Calculated properties

Task: estimate the DFT (PBE) result for Co1 Cu2 S4 Si1 in #121 (remark: not the ground state).
Answer: a-axis lattice constant 5.208 Å and lattice parameter c 10.51 Å
Experiment gives Co1 Cu2 S4 Si1 (I-42m) a = 5.269, c = 10.336 Å (295 K, powder XRD).

Task: estimate the DFT (PBE) result for germanium replacing gallium (site 2 of 2) in Al2 Ga1 N3 in #8 (site fraction 1/6).
Answer: a-axis lattice constant 11.61 Å, lattice constant b 3.163 Å, lattice parameter c 7.524 Å, average nearest-neighbor distance at the 4-coordinate dopant site 1.986 Å and relative change in mean atomic volume 1.096 %

Q: What does DFT (PBEsol) give for lead replacing indium in ordered In0.5Al0.5N in #122 (at a (001) biaxial strain of +1.2% (ordered structure's axes), site fraction 1/8)?
A: The a-axis lattice constant is 4.756 Å, the lattice parameter c is 9.166 Å, the average nearest-neighbor distance at the 4-coordinate dopant site is 2.280 Å and the relative change in mean atomic volume is 1.127 %.

Task: estimate the DFT (PBE) result for rubidium replacing cesium in tetragonal CsPb2Br5 in #140 (site fraction 1/4).
Answer: a-axis lattice constant 8.593 Å, lattice parameter c 15.90 Å, average nearest-neighbor distance at the 10-coordinate dopant site 3.808 Å and relative change in mean atomic volume -1.226 %